Computed values

Task: estimate the r2SCAN+rVV10, averaged at 300 K result for MgMnBr6 [R-3].
Answer: mean hole mass 1.14 mₑ

Q: What does r2SCAN+rVV10, averaged at 300 K give for TlPbI3 [Cmcm]?
A: The mean hole mass is 0.76 mₑ.

Q: What does a calculation of effective masses (r2SCAN on HSE06's structure, without spin-orbit coupling) give for Th2PON [P3m1]?
A: The mean hole mass is 1.29 mₑ, the density-of-states mass of the electrons is 1.09 mₑ, the electron mass in the lightest direction is 1.13 mₑ, the electron mass in the heaviest direction is 1.26 mₑ, the electrons' distance to the next band at their edge is 1.47 eV and the density-of-states mass of the holes in r2SCAN is 2.89 mₑ.

Q: What does a calculation of effective masses (r2SCAN on HSE06's structure, without spin-orbit coupling) give for ZnInPS [Pmn2_1]?
A: The mean hole mass is 0.42 mₑ, the density-of-states mass of the electrons is 0.14 mₑ, the electron mass in the lightest direction is 0.14 mₑ, the electron mass in the heaviest direction is 0.15 mₑ, the electrons' distance to the next band at their edge is 0.94 eV and the density-of-states mass of the holes is 1.08 mₑ.

Task: estimate the r2SCAN, averaged at 300 K result for MgAs2O4 [P21/c].
Answer: mean hole mass 5.01 mₑ

Task: estimate the r2SCAN+rVV10, averaged at 300 K result for Pb2Sn2S3I2 [P-3m1].
Answer: mean hole mass 0.19 mₑ

Task: estimate the r2SCAN+rVV10, averaged at 300 K result for CuPt-ordered In0.5Ga0.5As [R3m].
Answer: mean hole mass 0.34 mₑ

Task: estimate the r2SCAN+D4, averaged at 300 K result for GaSCl [Pnnm].
Answer: mean hole mass 2.31 mₑ

Task: estimate the r2SCAN, averaged at 300 K result for Ba2FeTaO6 [Fm-3m].
Answer: mean hole mass 1.07 mₑ

Task: estimate the r2SCAN, averaged at 300 K result for half-Heusler LiMgSb.
Answer: mean hole mass 0.41 mₑ

Q: What does r2SCAN+rVV10, averaged at 300 K give for (H3O)Ge2HBr2 [R3m]?
A: The mean hole mass is 0.57 mₑ.

Q: What does r2SCAN, averaged at 300 K give for beta-InSe?
A: The mean hole mass is 0.30 mₑ.
When InSe (3-layer polytype, R3m) is measured, the hole mass is 0.73 m_e (in the basal plane, photoluminescence of acceptor levels).

Task: estimate the r2SCAN+D4, averaged at 300 K result for WS2 [P-6m2].
Answer: mean hole mass 0.89 mₑ
In experiments on WS2 (single layer, P63/mmc), the hole mass is 0.4 m_e (monolayer, film, 110 K, ARPES).

Q: What does r2SCAN+rVV10, averaged at 300 K give for cubic InP [F-43m]?
A: The mean hole mass is 0.47 mₑ.
As measured, it has a hole mass of 0.4 m_e (sphalerite).

Task: estimate the r2SCAN+rVV10, averaged at 300 K result for CoTeCl [C2/m].
Answer: mean hole mass 3.40 mₑ

Q: What does r2SCAN+rVV10, averaged at 300 K give for RbSnBr3 [Pnma]?
A: The mean hole mass is 0.19 mₑ.

Q: What does a calculation of effective masses (r2SCAN on HSE06's structure, without spin-orbit coupling) give for LuMg2SbO6 [R3]?
A: The mean hole mass is 7.72 mₑ, the density-of-states mass of the electrons is 0.41 mₑ, the electron mass in the lightest direction is 0.42 mₑ, the electron mass in the heaviest direction is 0.42 mₑ, the electrons' distance to the next band at their edge is 3.62 eV and the density-of-states mass of the holes is 19.19 mₑ.

Task: estimate the r2SCAN, averaged at 300 K result for CaLa2O3Te [C2/m].
Answer: mean hole mass 0.56 mₑ